Computed values

Task: estimate the optB88-vdW result for AlB2-type magnesium diboride (P6/mmm, No. 191).
Answer: formation energy -0.2 eV per atom
Experimentally, MgB2 (P6/mmm) has a formation enthalpy of -0.1923 eV/atom (calorimetry).

Task: estimate the r2SCAN0 result for KSi2P3 (C2/c).
Answer: calculated band gap 2.5 eV

Q: What does r2SCAN+rVV10, Reuss's bound, as under hydrostatic pressure give for hcp cadmium?
A: The bulk modulus is 46 GPa.
Experiment gives it a bulk modulus of 45 GPa.

Task: estimate the PBE result for scacchite (MnCl2) (R-3m).
Answer: calculated band gap 2.2 eV

Task: estimate the r2SCAN result for monoclinic KPb2Cl5 (potassium lead chloride) (P2_1/c, No. 14) (remark: it relaxed far from the starting structure).
Answer: isotropic shear modulus 12.1 GPa, isotropic Young's modulus 31.2 GPa, isotropic Poisson's ratio 0.288, elastic constant C11 44.3 GPa, elastic constant C12 17.8 GPa and elastic constant C13 20.4 GPa
As measured, it has a shear modulus of 11.1 GPa (G55, approximate) and a Young's modulus of 24.9 GPa (E2, approximate).

Task: estimate the HSE06 result for pyrochlore yttrium dititanate (Fd-3m, No. 227).
Answer: formation energy -3.5 eV per atom
When it is measured, the formation enthalpy is -3874 kJ/mol, or -3.65 eV/atom (298 K).

Task: estimate the revPBE+D3 result for CaTiSiO5 (C2/c).
Answer: elastic constant C33 239 GPa, elastic constant C44 47.3 GPa and elastic constant C66 63.2 GPa

Task: estimate the r2SCAN+rVV10 result for hexagonal lanthanum oxysulfide.
Answer: lattice constant a 4.045 Å and lattice constant c 6.938 Å
In the lab, it shows a = 4.062, c = 6.943 Å (hexagonal).

Q: What does rev-vdW-DF2 give for rhombohedral CoCO3 (cobalt carbonate) (R-3c, No. 167) (remark: in its own antiferromagnetic order)?
A: The magnetic moment is 0.0 μB per atom.

Task: estimate the LAK result for ferberite (iron tungstate) (P2/c, No. 13) (remark: in its own antiferromagnetic order).
Answer: magnetic moment 0.0 μB per atom

Q: What does revPBE+D3 give for cubic Y3Fe5O12 (YIG) (Ia-3d, No. 230) (remark: of the electrons alone, at long wavelengths)?
A: The refractive index is 3.01 and the birefringence is 0.000.
Experimentally, Y3Fe5O12 (Ia-3d) has a refractive index of 2.22 (single crystal, at 1153 nm).

Q: What does r2SCAN0 give for hexagonal UB2 (uranium diboride) (P6/mmm, No. 191)?
A: The volume is 11 Å³ per atom.
As measured, it has a volume of 11.28 Å³/atom (diffraction).

Q: What does B3LYP give for rhombohedral RbBO2 (rubidium metaborate) (R-3c, No. 167)?
A: The volume is 17 Å³ per atom.
Experimentally, it has a volume of 16.12 Å³/atom (293 K, diffraction).

Q: What does PBE0 give for Ca4GdO(BO3)3 (Cm)?
A: The volume is 13 Å³ per atom.
In the lab, it shows a volume of 12.49 Å³/atom (diffraction).

Task: estimate the r2SCAN0 result for cubic TlCl (thallium chloride) (Pm-3m, No. 221) (on the r2SCAN+rVV10 structure).
Answer: calculated least direct gap 3.68 eV
When TlCl (Pm-3m) is measured, the smallest direct gap is 3.41 eV (CsCl structure, 4.2 K, X6+ to X6-).

Task: estimate the RPBE result for tetragonal ZnBr2 (zinc bromide) (I4_1/acd, No. 142) (remark: it relaxed far from the starting structure).
Answer: volume 42 Å³ per atom
As measured, ZnBr2 (I41/acd) has a volume of 29.42 Å³/atom (diffraction).

Q: What does revPBE+D3 give for tetragonal RhSn2 (I4/mcm, No. 140)?
A: The volume is 19 Å³ per atom.
Experimentally, it has a volume of 19.37 Å³/atom (diffraction).

Task: estimate the vdW-DF2 result for cattierite (cobalt disulfide).
Answer: isotropic shear modulus 41.4 GPa, isotropic Young's modulus 107 GPa, isotropic Poisson's ratio 0.296, elastic constant C11 124 GPa, elastic constant C12 69.5 GPa and elastic constant C13 69.5 GPa

Task: estimate the PBEsol result for L12 HfRh3.
Answer: magnetic moment 0.0 μB per atom

Q: What does r2SCAN give for cubic Ni2TiAl (Fm-3m, No. 225)?
A: The cohesive energy is 5.03 eV per atom.

Task: estimate the r2SCAN result for antifluorite Mg2Sn (Fm-3m).
Answer: cohesive energy 2.47 eV per atom

Task: estimate the PBEsol result for B33 ZrPt.
Answer: volume 19 Å³ per atom
Measurements on ZrPt (Pm-3m) find a volume of 18.13 Å³/atom (diffraction).

Q: What does AM05 give for TlAsSe2 (P21/c)?
A: The lattice constant a is 6.295 Å, the lattice constant b is 23.885 Å, the lattice constant c is 12.540 Å and the cell angle β is 109.83 degrees.

Task: estimate the mBJ result for Ta2NiS5 (Cmcm) (on the r2SCAN+rVV10 structure).
Answer: calculated least direct gap 0.09 eV
In the lab, it shows an optical gap of 0.27 eV (for direct transitions, at an unstated temperature, by infrared spectroscopy, on a single crystal).

Task: estimate the vdW-DF3-opt2 result for monoclinic Li2In2SiSe6 (Cc, No. 9).
Answer: formation energy -0.7 eV per atom

Task: estimate the HSE06 result for orthorhombic IrGe (Pnma, No. 62).
Answer: volume 15 Å³ per atom
As measured, IrGe (Pnma) has a volume of 15.37 Å³/atom (diffraction).

Task: estimate the vdW-DF2 result for orthorhombic ZrGeTe4 (Cmc2_1, No. 36).
Answer: lattice constant a 4.176 Å, lattice constant b 17.258 Å and lattice constant c 11.609 Å
In the lab, ZrGeTe4 (Cmc21) shows a = 3.979, b = 15.93, c = 10.996 Å (150 K, diffraction, on the paper's own axes).

Task: estimate the RPBE result for triclinic K2B4O7 (potassium tetraborate) (P-1, No. 2).
Answer: lattice constant a 6.667 Å, lattice constant b 10.002 Å, lattice constant c 10.693 Å, cell angle α 88.97 degrees, cell angle β 77.29 degrees and cell angle γ 78.97 degrees

Task: estimate the B3LYP result for rock-salt barium oxide (on the r2SCAN structure).
Answer: calculated band gap 3.8 eV
When it is measured, the band gap is 3.8 eV (cubic, 300 K).

Q: What does r2SCAN0 give for L21 Ni2HfAl?
A: The formation energy is -0.6 eV per atom.
Measurements on Ni2HfAl (Fm-3m) find a formation enthalpy of -232.8 kJ/mol (high-temperature direct synthesis calorimetry).

Task: estimate the r2SCAN result for spinel mercury indium sulfide.
Answer: lattice constant a 10.951 Å
Experiment gives HgIn2S4 (Fd-3m) a = 10.83 Å (spinel).

Task: estimate the HSE06 result for tetragonal HfAg (P4/nmm, No. 129).
Answer: lattice constant a 3.438 Å and lattice constant c 6.637 Å